First-principles data

- hexagonal close-packed Re, -1.2% (0001) biaxial strain: PBEsol lowest optical phonon at the zone centre (negative if imaginary) 96.01 cm⁻¹, resistivity from phonons at 300 K (in the basal plane) 12.18 μΩ cm, resistivity from phonons at 300 K (along c) 8.587 μΩ cm, electron-phonon coupling constant λ 0.642, electrons' mean free path at 300 K 6.263 nm [lab value: unstrained Re (P63/mmc): electron–phonon coupling constant 0.46 (by McMillan's formula); unstrained Re (hcp, P63/mmc): resistivity 21.02 μΩ cm (single crystal, in the basal plane, 300 K), resistivity 17.63 μΩ cm (single crystal, along c, 300 K)]
- Hf2Ge in I4/mcm, no. 140: PBEsol (remark: without LO-TO splitting) highest zone-center phonon frequency 260 cm⁻¹
- NiAs-type NiSb: r²SCAN volume 17 Å³ per atom [lab value: volume 17.28 Å³/atom (diffraction)]
- tetragonal perovskite PbTiO3, -1% (001) biaxial strain: PBE (remark: doubtful: it relaxed to a cell whose proportions differ from the given one's by over 8%) calculated band gap 1.9 eV